DFT results

At the GGA-PBEsol level, SrSc2TiO6 (R32) shows an enthalpy of formation of -3.18 eV per atom.

According to GGA-PBE, trigonal Cd4Zn2S3Se3 (P3m1) (biaxially strained by +1.5% in the (0001) plane, cell otherwise fixed) has a ΔE vs. the undeformed cell of 3.396 meV per atom and a mean in-plane stress (negative in compression) of 1.618 GPa.

According to MACE-MPA-0 (machine-learned potential), rhombohedral GeSb2Se2Te2 (R-3m) (P = 1 GPa) has an atomic volume of 26.7 Å³ per atom.

At the vdW-DF-cx level, orthorhombic CdZnGe4O10 (Amm2) (lattice parameters set to CdZnSn4O10 values) shows a N(E) within ~0.4 eV of EF of 0.308 states/eV per atom.

At the DFT-LDA level, TaWSe4 (P-6m2) shows a N(E) within ~0.2 eV of EF of 0.438 states/eV per atom.

At the r²SCAN level, tetragonal SrCaRu2O6 (I-42m) (-2.4% isotropic strain within the (001) plane) shows a unit-cell parameter a of 5.323 Å, a unit-cell edge length c of 8.115 Å, a crystal density of 6.151 g/cm3, a mean nearest-neighbor separation of 2.066 Å, a distance from oxygen to the closest atom in its first coordination shell of 1.947 Å and a maximum first-shell O–neighbour separation r_max of 2.029 Å.

According to GGA-PBE, monoclinic GeSn2SiO8 (C2/m) has an enthalpy of formation of -1.79 eV per atom.

According to GW (G0W0@PBEsol), YNbO4 (P-4m2) (on the lattice of ScNbO4) has a calculated Eg of 2.82 eV. Experiment gives unstrained YNbO4 (monoclinic fergusonite, C2/c) a band gap of 4.55 eV (powder, UV-vis diffuse reflectance).